Simulation summary

Formula & Symmetry & Case & Functional & Remark & Result & experiment \\
\hline
Bi$_{3}$SbTe$_{6}$ & - & iodine-for-tellurium substitution (site 3 of 6) in a sheet, on 1 of 12 sublattice sites & MACE-MPA-0 (machine-learned potential) & - & substitution energy -0.37 eV & - \\
Hf$_{2}$SnS$_{6}$ (hafnium tin sulfide) & #12 & two-dimensional structure, 2-layer stack & r2SCAN+D3(BJ) & - & effective mass of electrons 0.46 m_0 & - \\
fluorite-type PtAl2 & Fm-3m & neutral Al vacancy, 24-atom cell & PBEsol & - & avg. 1NN radial relaxation around the defect (+ outward, − inward) 0.058 angstrom; maximum host-atom displacement 0.058 angstrom & - \\
NaLaZn$_{4}$P$_{4}$ (sodium lanthanum zinc phosphide) & #10 & - & PET-MAD-S 1.6 (machine-learned potential) & - & E$_{form}$ -0.75 eV per atom & - \\
MoP$_{4}$ (molybdenum phosphide) & #15 & (001) facet, 10.8 Å thin film & MACE-MPA-0 (machine-learned potential) & - & surface energy 0.93 J m⁻² & - \\
TaMoC2 & P-6m2 & - & PET-OMAD-S (machine-learned potential) & - & elastic stiffness c44 158.4 GPa; Poisson's ratio (Voigt–Reuss–Hill average) 0.258 & - \\
Ta$_{2}$TiGe$_{2}$Si$_{4}$ & #5 & neutral silicon-site vacancy (next to 2 Ge, 7 Si, 2 Ta and 3 Ti), 27-atom simulation cell & SCAN & - & near-Fermi-level density of states (DOS, window half-width ≈ 0.4 eV) 0.360 states/eV per atom & - \\
Sc2InN3 & P-3m1 & Zn substituting for In, under +3% of biaxial strain in the (0001) plane ({111} on the underlying cubic axes), 1 in 4 & LDA & - & lattice parameter a 3.287 angstrom; c 7.471 angstrom; average distance from the dopant site to its 6 nearest neighbors 2.304 angstrom; relative change in mean atomic volume -1.274 % & - \\
cubic SrF$_{2}$ & #225 & (111) facet, 16.6 Å thin film & PBE & - & CBM depth below vacuum 1.25 eV & - \\
CdZnSe$_{2}$ (cadmium zinc selenide) & #156 & arsenic-for-selenium substitution (next to 1 Cd and 3 Zn), on 1 of 18 sublattice sites & revPBE+D3(BJ) & - & computed largest energy gap near the Fermi level 1.075 eV; computed E$_{LUMO}$ − E$_{HOMO}$ 0.000 eV & undoped CdZnSe2 (alloy, F-43m): band gap 2.1 eV (experimental value quoted from Adachi's 2009 compilation) \\
Hg$_{4}$ZnTe$_{5}$ (mercury zinc telluride) & #44 & (100) facet, 9.0 Å thin film & LDA & - & surface energy 0.28 J m⁻² & - \\
rock-salt ScN & - & neutral nitrogen self-interstitial, 32-atom host supercell, Sc-rich regime & AM05 & doubtful: it includes the strain energy of another functional's geometry & defect formation enthalpy ΔH$_{f}$ 7.80 eV & - \\
Si$_{6}$Ge$_{5}$Sn & #156 & boron-for-silicon substitution (site 3 of 6), on 1 of 18 sublattice sites & PBE & doubtful: it includes the strain energy of another functional's geometry & substitution energy 0.74 eV & - \\
GeSiO$_{4}$ & #4 & (001) facet, 21.4 Å thin film & HSE06@PBE & - & computed band-gap energy 4.46 eV & - \\
Ga2SeS & - & sheet & LDA & doubtful & ionisation energy 6.21 eV & - \\
fcc Ni & - & (001) facet, 3.5 Å thin film & SevenNet-0 (machine-learned potential) & - & surface energy 2.14 J m⁻² & Ni (Fm-3m): mean surface energy 2.28 J/m² (solid-vapor surface) \\
intermetallic Ta$_{3}$Sn & #223 & neutral tantalum-site vacancy, 32-atom simulation cell & LDA & - & avg. 1NN radial relaxation around the defect (+ outward, − inward) 0.011 angstrom; maximum host-atom displacement 0.067 angstrom & - \\
MoTe$_{2}$ (molybdenum telluride) & - & neutral tellurium-site vacancy in a sheet, 36-atom simulation cell & r2SCAN & doubtful & ionisation energy 5.03 eV & - \\
ZrNbN$_{2}$ (zirconium niobium nitride) & #187 & - & LDA & doubtful: it includes the strain energy of another functional's geometry & E$_{form}$ -1.81 eV per atom & - \\
intermetallic NbV & #65 & (100) facet, 9.6 Å thin film & PBE & - & near-Fermi-level density of states (DOS, window half-width ≈ 0.2 eV) 1.136 states/eV per atom & - \\
NbP & I41md & (110) surface, 5.9 Å film & LAK & doubtful: so small a gap may close between the k-points & computed band-gap energy 0.04 eV & bulk NbP (I41md): band gap 0 eV (a metal, no gap) \\
Na$_{2}$MnCl$_{4}$ (sodium manganese chloride) & #55 & - & PBEsol & - & largest single-site spin moment (m$_{max}$) 4.325 Bohr magnetons & - \\
SnSi$_{2}$N$_{4}$ & #11 & antimony-for-silicon substitution (site 2 of 2), on 1 of 8 sublattice sites & r2SCAN & doubtful & substitution energy 6.04 eV & - \\
WCrSi4 & C2/m & - & PBEsol & - & near-Fermi-level density of states (DOS, window half-width ≈ 0.2 eV) 0.127 states/eV per atom; Hill-averaged shear modulus G$_{H}$ 187.7 GPa; Young's modulus (Voigt–Reuss–Hill average) 438.0 GPa; Poisson's ratio (Voigt–Reuss–Hill average) 0.167; longitudinal wave velocity of the polycrystalline aggregate 7.819 km s⁻¹; speed of sound (shear waves, polycrystal) 4.945 km s⁻¹ & - \\